{"formula": "Cr1 N2 W1", "sg": "P3m1", "xc": "PBEsol", "remark": "doubtful", "average volume per atom [Å³/atom]": 9.1}
{"formula": "Cu3 Mg1 O4", "sg": "Cm", "xc": "SevenNet-0 (machine-learned potential)", "average volume per atom [Å³/atom]": 11.8}
{"formula": "Ru", "case": "at p = 10 GPa", "xc": "PBE", "average volume per atom [Å³/atom]": 13.3, "experiment": "Ru (P63/mmc) at ambient pressure: volume = 13.55 Å³/atom (diffraction)"}
{"formula": "C1 Hf2 N3 Zr2", "sg": "P-6m2", "xc": "PBEsol", "average volume per atom [Å³/atom]": 12.4}
{"formula": "Co7 Cu1", "sg": "P4/mmm", "xc": "PBEsol", "average volume per atom [Å³/atom]": 10.6}
{"formula": "La3AlC", "sg": "Pm-3m", "case": "+3% biaxial strain in the (001) plane", "xc": "PBE+D3(BJ)", "average volume per atom [Å³/atom]": 28.8}
{"formula": "C1 N1 Nb1 Ti1", "sg": "P3m1", "xc": "PET-MAD-S 1.6 (machine-learned potential)", "average volume per atom [Å³/atom]": 10.8}
{"formula": "FeCo2Sn3", "sg": "Cmmm", "case": "+0.5% uniaxial strain along [100]", "xc": "PBEsol", "average volume per atom [Å³/atom]": 16.6}
{"formula": "Ba2AuSbS4", "sg": "Pmmm", "xc": "PBEsol", "average volume per atom [Å³/atom]": 27.7}
{"formula": "Ru5Pt", "sg": "P-6m2", "xc": "PBE", "average volume per atom [Å³/atom]": 14.1}
{"formula": "MgLu4Pd2Zn", "sg": "R-3m", "xc": "MACE-MPA-0 (machine-learned potential)", "average volume per atom [Å³/atom]": 21.7}
{"formula": "Mo1 N2 Ti1", "sg": "P-6", "xc": "PW91", "average volume per atom [Å³/atom]": 10.7}
{"formula": "Ni1 Pt1 S2", "sg": "Pmmm", "case": "biaxially strained by +3% in the (001) plane", "xc": "PBE", "average volume per atom [Å³/atom]": 18.3}
{"formula": "La1 Zn5", "sg": "P6/mmm", "case": "biaxially strained by -2.4% in the (0001) plane", "xc": "PBEsol", "average volume per atom [Å³/atom]": 16.8, "experiment": "unstrained La1 Zn5 (P6/mmm): volume = 18.36 Å³/atom (296 K, diffraction)"}
{"formula": "Mg1 O3 Zn2", "sg": "Cm", "xc": "r2SCAN", "average volume per atom [Å³/atom]": 11.8}
{"formula": "Ba2 O9 Sr1 Zr3", "sg": "Pmm2", "xc": "r2SCAN", "average volume per atom [Å³/atom]": 14.7}